Simulation summary

Q: What does r²SCAN give for orthorhombic AlB<sub>2</sub>N<sub>2</sub>P (space group Imm2)?
A: The mean density of states in a window of roughly ±0.2 eV centred on E<sub>F</sub> is 0.091 states/eV per atom.

Q: What does r²SCAN give for Co3Ge2 (space group P-6m2) (remark: doubtful)?
A: The bulk modulus is 155 GPa.

Task: estimate the PBE0 result for tetragonal Sn<sub>2</sub>PbBaO<sub>6</sub> (space group P4/mmm) (-0.5% uniaxial strain along [001]).
Answer: calculated lowest direct band-gap energy E<sub>dir</sub> 4.261 eV

Task: estimate the LDA+U result for Sb2Sr2CaZn2O8 (space group I4/mmm).
Answer: mean density of states in a window of roughly ±0.4 eV centred on E<sub>F</sub> 0.174 states/eV per atom

Q: What does SevenNet-l3i5 (machine-learned potential) give for Sn2CGe (space group R3m) (remark: without LO-TO splitting)?
A: The top zone-centre optical mode is 571 cm^-1.

Q: What does HSE06@PBE give for monoclinic ZnSnGe<sub>2</sub>N<sub>4</sub> (space group Cm)?
A: The calculated band gap E<sub>g</sub> is 0.67 eV.

Task: estimate the DFT-LDA result for trigonal ordered CaZnS<sub>1.5</sub>Se<sub>0.5</sub> (space group P3m1).
Answer: orientationally averaged effective hole mass (harmonic average) 0.435 m_e

Task: estimate the GGA-PBE result for monoclinic BiSn<sub>3</sub>Ni<sub>3</sub> (space group Cm).
Answer: theoretical density 9.173 g/cm³, mean distance to the closest neighbouring atom 2.635 Å, lattice parameter a 12.52 Å, lattice constant b 4.139 Å, length of lattice vector c 5.343 Å and lattice angle β of the conventional cell 104.2 degrees

Q: What does HSE06@PBE give for monoclinic AlY<sub>3</sub>O<sub>6</sub> (space group Cm) (+2.4% biaxial strain in the (001) plane)?
A: The calculated band gap E<sub>g</sub> is 5.36 eV.

Task: estimate the MACE-MPA-0 (machine-learned potential) result for half-Heusler BiNiSc.
Answer: longitudinal acoustic velocity (polycrystalline average) 4.414 km s⁻¹, isotropic aggregate V<sub>S</sub> 2.461 km s⁻¹ and θ<sub>D</sub>^el 298.2 K

Task: estimate the r²SCAN result for Th2Sn3Bi3 (space group R-3m).
Answer: calculated band gap E<sub>g</sub> 0.00 eV

Task: estimate the GGA-PBE result for Sc3In2N5 (space group C2/m) (-2.25% uniaxial strain along [001], other dimensions held).
Answer: total energy per atom referenced to zero strain 7.517 meV atom⁻¹ and applied uniaxial stress (σ > 0 for tension) -8.583 GPa

Q: What does PBE+D3(BJ) give for NbW3S7Se (space group P3m1) (+2% uniaxial strain along [1-100])?
A: The average Poisson strain is -0.331 %.

Q: What does SevenNet-l3i5 (machine-learned potential) give for hexagonal SiPb (space group P6<sub>3</sub>/mmc)?
A: The polycrystalline shear modulus in the Voigt-Reuss-Hill approximation is 8.54 GPa, the E<sub>VRH</sub> is 23.89 GPa, the elastic stiffness constant C<sub>11</sub> is 40.06 GPa, the elastic stiffness constant C<sub>12</sub> is 35.65 GPa, the elastic stiffness constant C<sub>13</sub> is 37.67 GPa and the elastic stiffness constant C<sub>33</sub> is 65.98 GPa.

Task: estimate the r²SCAN result for WTa3O8 (space group Cmmm).
Answer: calculated band gap E<sub>g</sub> 0.00 eV

Task: estimate the GGA-PBEsol result for monoclinic ordered PbMgS<sub>1.75</sub>Se<sub>0.25</sub> (space group Cm) (-0.5% biaxial strain in the (100) plane).
Answer: longest Mg bond length in the first coordination shell 2.643 Å and strain along the (100) plane normal 0.508 %

Task: estimate the MACE-MPA-0 (machine-learned potential) result for trigonal Mo<sub>2</sub>Si<sub>3</sub>C<sub>5</sub> (space group P3m1).
Answer: polycrystalline shear modulus in the Voigt-Reuss-Hill approximation 91.70 GPa, E<sub>VRH</sub> 233.5 GPa, elastic stiffness constant C<sub>11</sub> 303.8 GPa, elastic stiffness constant C<sub>12</sub> 81.36 GPa, elastic stiffness constant C<sub>13</sub> 109.4 GPa and elastic stiffness constant C<sub>33</sub> 341.5 GPa

Task: estimate the GGA-PBE result for Fe2SiO4 (space group I-42m) (remark: not the ground state).
Answer: net magnetic moment μ 1.14 μ_B/atom

Task: estimate the DFT-LDA result for tetragonal LuSi<sub>2</sub>NbO<sub>8</sub> (space group I-4m2) (+1.5% biaxial strain in the (001) plane).
Answer: calculated lowest direct band-gap energy E<sub>dir</sub> 2.950 eV

In the lab, Nb3Ge (Pm-3n) shows a volume of 17.25 Å³/atom (diffraction).
Q: What does r²SCAN give for A15 Nb<sub>3</sub>Ge?
A: The V/N is 17.0 Å3/atom.

Task: estimate the SevenNet-l3i5 (machine-learned potential) result for rhombohedral GaInY<sub>3</sub>N<sub>5</sub> (space group R3m).
Answer: ΔH<sub>f</sub> -0.97 eV/atom

Task: estimate the DFT-LDA result for vacancy-ordered double perovskite Rb2SnBr6 (space group Fm-3m) (+3% biaxial strain in the (110) plane).
Answer: V/N 31.1 Å3/atom

Q: What does GGA-PBEsol give for tetragonal Ti<sub>2</sub>PbBaO<sub>6</sub> (space group I4mm) (+0.8% biaxial strain in the (001) plane)?
A: The strain along the (001) plane normal is -1.273 %.

Task: estimate the HSE result for orthorhombic ordered In<sub>0.5</sub>Ga<sub>0.5</sub>Se<sub>0.5</sub>Te<sub>0.5</sub> (space group Ima2) (-3.6% biaxial strain in the (001) plane).
Answer: calculated band gap E<sub>g</sub> 0.65 eV